First-principles data

When the (100) surface of BaPtIn3 in P4/nmm, #129 (slab thickness = 7.2 Å) is calculated with HSE, the computed energy band gap is 0.0 eV.
We ran r²SCAN on the (11-20) surface of B5PAs3Sb in R3m, #160 (slab thickness = 3.4 Å) and found that its EA is 4.1 eV.
When a neutral Se vacancy (site 1 of 3) in PtPdTeSe3 in Pc (24-atom cell, from the pure elements) is calculated with HSE (remark: doubtful: it includes the strain energy of another functional's geometry), the formation enthalpy is 2.6 eV.
When Bi substituting for Te in AuCuTeSe3 in P21/m (1 in 8) is calculated with GGA-PBEsol, the computed energy gap between occupied and unoccupied states is 0.000 eV.
When a (110) film of La4Sc (slab thickness ca. 8 Å, Miller indices {100} in the underlying cubic lattice, Gd substitution at the outermost La positions) is calculated with GGA-PBEsol, the average nearest-neighbor distance is 3.299 Å, the vertical height h between the lowest and highest atoms is 4.791 Å and the shortest interatomic distance between a substituted site and the remainder of the film is 3.254 Å.
When a sheet of MgTe in R-3m, #166 (2 monolayers) is calculated with HSE12, the computed lowest direct band-gap energy E_dir is 3.895 eV. Experimentally, bulk MgTe (F-43m) has a band gap of 3.6 eV.
We ran HSE on the (110) surface of Al2NP in Pmc2_1, #26 (slab thickness = 15.1 Å) and found that its valence band maximum below the vacuum level is 5.7 eV.
When the (10-10) surface of FeCo3Pd2 in P-3m1, #164 (slab thickness = 9.1 Å) is calculated with r²SCAN, the electronic density of states near the Fermi level (within about 0.2 eV) is 0.746 states/eV per atom, the spin polarisation of the electronic states near the Fermi level is -64.75 % and the maximum local spin moment is 3.028 μB.
When the (101) surface of RbSrCl2Br in P4/mbm, #127 (slab thickness = 4.7 Å) is calculated with r²SCAN, the surface energy per unit area is 0.3 J m⁻².
We ran LDA on Sc6Zr3SO2 in C2/m, #12 and found that its volume is 18 A^3/atom.
When a neutral S vacancy (site 1 of 4) in GeSb4S7 in P-3m1 (36-atom cell, from the pure elements) is calculated with HSE (remark: doubtful: it includes the strain energy of another functional's geometry), the formation enthalpy is 0.7 eV.
When Os at the Fe position in Sc3FeC3 in Cmcm, #63 (on 1 of 4 sublattice sites) is calculated with GGA-PBEsol (remark: doubtful), the electronic density of states near the Fermi level (within about 0.4 eV) is 0.572 states/eV per atom, the M_tot per cell is 0.097 μB and the maximum local spin moment is 0.577 μB.
We ran r²SCAN on the (010) surface of MgLa2Pt2Al3 in Cm (6.5 Å film) and found that its average nearest-neighbor distance is 2.686 Å, its film thickness (nucleus to nucleus) is 4.504 Å and its separation of the closest pair of atoms is 2.500 Å.
When ordered Cd0.375Zn0.625Se in Pmm2, #25 is calculated with r2SCAN+D3(BJ), the computed maximum gap around the Fermi energy is 1.404 eV and the computed energy gap between occupied and unoccupied states is 1.404 eV.
We ran HSE12 on the (110) surface of MoPAs in C2/m, #12 (slab thickness = 8.9 Å) (remark: doubtful: it includes the strain energy of another functional's geometry) and found that its surface energy per unit area is 1.5 J m⁻².
We ran GGA-PBEsol on ordered PbSnS0.5Se1.5 in P4mm, #99 and found that its elastic stiffness c44 is 16.19 GPa, its Poisson's ratio (Voigt–Reuss–Hill average) is 0.257, its longitudinal acoustic velocity (polycrystalline average) is 3.563 km s⁻¹, its vt (polycrystal) is 2.038 km s⁻¹ and its θD from elastic constants is 225.5 K.
When P at the O position (4-fold site) in SrSnO3 in Imma, #74 (with 2.78% phosphorus) is calculated with r²SCAN, the unit cell dimension a is 5.791 Å, the lattice parameter b is 8.070 Å, the unit-cell edge length c is 5.820 Å, the average distance from the dopant site to its 2 nearest neighbors is 2.393 Å and the ΔV/V (per-atom volumes) is 2.521 %.
When CaAg3In in I4mm, #107 is calculated with PET-OMAD-S (machine-learned potential), the softest optical mode frequency at q = 0 (negative if unstable) is 78.91 cm^-1.
We ran LDA on neutral antisite Pt on the Si sublattice (site 4 of 8) in Ti6PtNiSi8 in Pm, #6 (supercell size: 32 atoms, reference: pure elements) (remark: doubtful: it includes the strain energy of another functional's geometry) and found that its formation enthalpy is -0.5 eV.
When the neutral Fe vacancy in FeNiAs in P31m, #157 (calculated in a cell of 27 atoms) is calculated with HSE (remark: not the ground state), the electronic density of states near the Fermi level (within about 0.4 eV) is 0.244 states/eV per atom, the spin polarisation of the electronic states near the Fermi level is 18.15 %, the M_tot per cell is 21.69 μB and the maximum local spin moment is 3.282 μB.
When neutral interstitial F in RbInP in C2/m, #12 (calculated in a cell of 36 atoms) is calculated with r²SCAN, the maximum change in position of a host atom is 0.222 Å.
When the neutral Bi vacancy in SrBi2O6 in P6_3/mcm, #193 (supercell size: 36 atoms, reference: pure elements) is calculated with GGA-PBEsol, the formation enthalpy is 10.9 eV.
When CuIn2Sn2 in C2/c, #15 is calculated with PET-OMAD-S (machine-learned potential), the GH is 16.12 GPa, the aggregate Young's modulus Y (VRH) is 43.81 GPa, the Poisson's ratio (Voigt–Reuss–Hill average) is 0.359, the longitudinal acoustic velocity (polycrystalline average) is 3.086 km s⁻¹, the vt (polycrystal) is 1.448 km s⁻¹ and the θD from elastic constants is 170.8 K.
When Re at the Zn position in gahnite (ZnAl2O4) (on 1 of 8 sublattice sites) is calculated with r²SCAN (remark: doubtful: a missing or small moment may come from starting with too little spin, or none), the unit cell dimension a is 8.116 Å, the average distance from the dopant site to its 4 nearest neighbors is 2.057 Å and the ΔV/V (per-atom volumes) is 1.313 %.
We ran AM05 on Ge at the C position (site 1 of 2) in NaLaC2O6 in Pmc2_1, #26 (on 1 of 8 sublattice sites) and found that its computed maximum gap around the Fermi energy is 3.959 eV and its computed energy gap between occupied and unoccupied states is 3.959 eV.
We ran HSE on In at the Zn position (site 2 of 3) in Zn2SiO4-V in Imma, #74 (on 1 of 8 sublattice sites) (remark: doubtful: it includes the strain energy of another functional's geometry) and found that its substitution energy E_sub is 2.5 eV.
When the (010) surface of MnFeB2 in Amm2 (5.8 Å film) is calculated with r2SCAN+rVV10, the net magnetization is 1.2 Bohr magnetons per atom.
We ran GGA-PBEsol on a (110) film of V2Mo (about 11 Å thick, with Ge for the outermost V) and found that its computed energy band gap is 0.0 eV.
We ran OFR2 on neutral interstitial H in HgFeC4N4S4 in I-4, #82 (calculated in a cell of 28 atoms) and found that its electronic density of states near the Fermi level (within about 0.4 eV) is 0.175 states/eV per atom, its spin polarisation of the electronic states near the Fermi level is -84.29 %, its M_tot per cell is 8.998 μB and its maximum local spin moment is 3.583 μB.
We ran r²SCAN on the neutral Ga vacancy in Fe2NiGa in P4/mmm, #123 (calculated in a cell of 32 atoms) and found that its electronic density of states near the Fermi level (within about 0.4 eV) is 0.614 states/eV per atom, its spin polarisation of the electronic states near the Fermi level is -54.20 %, its M_tot per cell is 44.63 μB and its maximum local spin moment is 2.761 μB.
When F at the C position in B1 ZrC (on 1 of 16 sublattice sites) is calculated with r2SCAN+SOC, the substitution energy E_sub is -3.7 eV.
We ran r²SCAN on a neutral Pt vacancy (site 2 of 5) in MoCrPt14 in P4/mmm (32-atom cell, from the pure elements) and found that its formation enthalpy is 0.9 eV.